Simulation summary

| formula | space group | system | lab value | method | result |
|---|---|---|---|---|---|
| cubic BaCuAs | P2_13, #198 | (001) surface, 13.2 Å film | - | GGA-PBEsol | theoretical min. direct gap 0.842 eV |
| orthorhombic ordered Mg0.5Zn0.5S | Pnma, #62 | (001) surface, 20.6 Å film | - | HISS | theoretical min. direct gap 3.801 eV |
| monoclinic Ge6SiC | Cm, #8 | (010) surface, 3.8 Å film | - | HISS | theoretical min. direct gap 1.401 eV |
| MgCd2Se3 | P-3m1 | (10-10) surface, 6.8 Å film | - | HSE | theoretical min. direct gap 1.614 eV |
| monoclinic MgCdZn2Se4 | Cm, #8 | (010) surface, 10.3 Å film | - | HSE | theoretical min. direct gap 2.755 eV |
| BaCdBiF | - | (100) film, about 9 Å thick (on the ordered crystal's own axes), with P for the outermost Bi | - | r²SCAN | theoretical min. direct gap 0.778 eV |
| monoclinic RuAsSe | P2_1/c, #14 | (100) surface, 11.2 Å film | - | HISS | theoretical min. direct gap 1.020 eV |
| BaSrSeTe | R3m | - | - | HSE | theoretical min. direct gap 3.005 eV |
| AlBP2 | Pmn21 | (100) surface, 5.2 Å film | - | HSE | theoretical min. direct gap 1.367 eV |
| monoclinic CuAlSTe | Cc, #9 | (010) surface, 15.9 Å film | - | PBEsol+D3 | theoretical min. direct gap 1.502 eV |
| Cs3Rb2I5 | C2/m | (100) surface, 7.6 Å film | - | HSE | theoretical min. direct gap 3.576 eV |
| monoclinic ordered Cd0.25Zn0.75S | Cm, #8 | (010) surface, 3.9 Å film | Cd0.25Zn0.75S (alloy, P63mc): band gap = 3.2 eV (film, optical absorption) | HSE | theoretical min. direct gap 3.957 eV |
| monoclinic Bi2Te2Se | P2_1/m, #11 | (100) surface, 12.3 Å film | Bi2Te2Se (R-3m): band gap = 0.3 eV (n-type) | r²SCAN | theoretical min. direct gap 0.776 eV |
| 16H polytype of cadmium diiodide | P6_3mc, #186 | two-dimensional structure, 3 layers | CdI2 (4-layer polytype, P-3m1): smallest direct gap = 3.6 eV (film, 150 nm, 295 K, optical absorption) | rev-vdW-DF2 | theoretical min. direct gap 2.447 eV |
| tetragonal Sr2Ca2Bi2S | I4/mmm, #139 | (100) surface, 5.2 Å film | - | GGA-PBEsol | theoretical min. direct gap 1.111 eV |
| α-uranic oxide | P-3m1, #164 | (10-10) surface, 9.8 Å film | bulk UO3 (P21): band gap = 2.17 eV (experimental value quoted from Idriss) | PBEsol+U | theoretical min. direct gap 2.052 eV |
| rhombohedral Cd4HgS4Se | R3m, #160 | - | - | r²SCAN+D3(BJ) | theoretical min. direct gap 0.846 eV |
| orthorhombic YMoN3 | Pmc2_1, #26 | (010) surface, 11.8 Å film | - | GW (G₀W₀@PBEsol) | theoretical min. direct gap 2.636 eV |
| cubic Ca2RuH6 | Fm-3m, #225 | (111) surface, 12.3 Å film | - | GW (G₀W₀@r²SCAN) | theoretical min. direct gap 4.196 eV |
| monoclinic ZrSnS4 | C2/m, #12 | two-dimensional structure, 2 layers | - | DFT-LDA | theoretical min. direct gap 1.403 eV |
| monoclinic TiGeTe6 | C2/m, #12 | two-dimensional structure, 1 layer | - | HSEsol+SOC | theoretical min. direct gap 0.684 eV |
| hexagonal RbZnP | P-6m2, #187 | (11-20) surface, 10.1 Å film | - | HISS+SOC | theoretical min. direct gap 2.046 eV |
| tetragonal AuAsO4 | I-4, #82 | (100) surface, 9.0 Å film | - | r²SCAN+D3(BJ) | theoretical min. direct gap 2.059 eV |
| monoclinic Bi5SbS2Te7 | Cm, #8 | two-dimensional structure, 2 layers | - | HISS | theoretical min. direct gap 1.296 eV; hole conductivity effective mass (directional harmonic mean) 1.961 m₀ |